{"formula": "hcp Ta", "sg": "P63/mmc", "xc": "DFT (r2SCAN)", "electronic DOS in a window of about ±0.2 eV centered on the Fermi energy [states/eV per atom]": 1.290}
{"formula": "tetra-auricupride (CuAu)", "case": "+2% biaxial strain in the (001) plane, other dimensions held", "xc": "DFT (PBE)", "remark": "doubtful: the k-mesh, or the interpolation on it, may be too coarse", "distance from copper to the furthest atom in its first coordination sphere [Å]": 2.958}
{"formula": "monoclinic Ti4N4SO", "sg": "No. 8", "xc": "SevenNet-0+D3(BJ) (machine-learned potential)", "average volume per atom [Å³ per atom]": 15.9}
{"formula": "rhombohedral ordered GeS0.5Te0.5", "sg": "No. 160", "case": "+1.5% biaxial strain in the (10-10) plane", "xc": "DFT (PBEsol)", "calculated energy gap [eV]": 0.19}
{"formula": "orthorhombic SnGe2SiO8", "sg": "No. 35", "case": "+2% biaxial strain in the (001) plane", "xc": "HSE06@PBE", "calculated energy gap [eV]": 3.02}
{"formula": "h-boron nitride", "case": "+1.6% uniaxial strain along [1-100], other dimensions held", "xc": "rev-vdW-DF2", "lowest zone-center optical phonon frequency (negative if imaginary) [1/cm]": 35.74}
{"formula": "hexagonal scandium oxysulphide", "sg": "No. 194", "case": "+1.5% uniaxial strain along [1-100], other dimensions held", "xc": "rSCAN", "effective mass of electrons [m_e]": 0.80}
{"formula": "MnP-type PdGe", "sg": "Pnma", "xc": "PET-OMAD-S (machine-learned potential)", "average volume per atom [Å³ per atom]": 15.8, "measured": "volume 15.75 Å³/atom (diffraction)"}
{"formula": "ScSbSeSTe", "case": "sheet", "xc": "DFT (LDA)", "remark": "doubtful", "ionization energy [eV]": 6.31}
{"formula": "B2 NiGa", "sg": "Pm-3m", "case": "-3% biaxial strain in the (110) plane, other dimensions held", "xc": "SevenNet-0 (machine-learned potential)", "strain energy Es [meV/atom]": 26.32, "average in-plane stress (σxx + σyy)/2 (tensile > 0) [GPa]": -12.69}
{"formula": "rhombohedral silver indium oxide", "sg": "No. 166", "xc": "DFT (LDA)", "ΔHf [eV per atom]": -1.18}
{"formula": "Hf2Ni2Al", "sg": "P4/mbm", "case": "-0.8% biaxial strain in the (001) plane", "xc": "DFT (PBEsol)", "electronic DOS in a window of about ±0.2 eV centered on the Fermi energy [states/eV per atom]": 0.700}
{"formula": "trigonal SnTiSe3Te", "sg": "No. 156", "case": "on the lattice of HfSnSe3Te", "xc": "PBE+D3(BJ)", "remark": "doubtful", "electronic DOS in a window of about ±0.2 eV centered on the Fermi energy [states/eV per atom]": 0.169}
{"formula": "kappa-AlFe3C", "sg": "No. 221", "case": "-0.75% uniaxial strain along [001]", "xc": "PET-OMat-S (machine-learned potential)", "average volume per atom [Å³ per atom]": 10.4}
{"formula": "hexagonal GaLu2P3", "sg": "No. 187", "xc": "PET-OMat-S (machine-learned potential)", "average volume per atom [Å³ per atom]": 20.3}
{"formula": "cubic ordered In0.5Ga0.5Sb", "sg": "No. 216", "xc": "WC", "average volume per atom [Å³ per atom]": 32.2}
{"formula": "wurtzite CdTe", "sg": "P63mc", "xc": "SevenNet-0 (machine-learned potential)", "average volume per atom [Å³ per atom]": 36.4, "measured": "CdTe (F-43m): volume 34.01 Å³/atom (diffraction)"}
{"formula": "B2 IrAl", "sg": "Pm-3m", "xc": "CHGNet 0.3.0 (machine-learned potential)", "isotropic shear modulus μ (Hill approximation) [GPa]": 58.70, "VRH-averaged elastic modulus E [GPa]": 161.9, "stiffness matrix element C11 [GPa]": 281.8, "stiffness matrix element C12 [GPa]": 194.8, "stiffness matrix element C44 [GPa]": 71.78, "Poisson's ratio (Hill)": 0.379}
{"formula": "zinc-blende Sn0.5Ge0.5", "xc": "DFT (PBEsol)", "ΔHf [eV per atom]": 0.03}
{"formula": "CuPt-ordered InSb0.5As0.5", "case": "+2.4% biaxial strain in the (0001) plane, other dimensions held", "xc": "DFT (PBE)", "calculated energy gap [eV]": 0.00, "measured": "InSb0.5As0.5 (alloy, zinc blende, F-43m): band gap 0.11 eV (film, 5 K, magneto-infrared transmission)"}
{"formula": "rhombohedral manganese monosulfide", "sg": "No. 166", "case": "+3% biaxial strain in the (10-10) plane", "xc": "CHGNet 0.3.0 (machine-learned potential)", "strain energy Es [meV/atom]": 9.109, "average in-plane stress (σxx + σyy)/2 (tensile > 0) [GPa]": 2.690}
{"formula": "cubic RePb2LiO6", "sg": "No. 225", "xc": "DFT (PBE)", "remark": "without LO-TO splitting", "highest optical phonon frequency at Γ [1/cm]": 794}
{"formula": "orthorhombic Ba2OI2", "sg": "No. 65", "xc": "DFT (PBE)", "remark": "doubtful", "mh* (harmonic average over directions) [m_e]": 0.639}
{"formula": "tetragonal BaK3Se2I", "sg": "No. 123", "xc": "GW (G0W0@PBE)", "calculated energy gap [eV]": 2.07}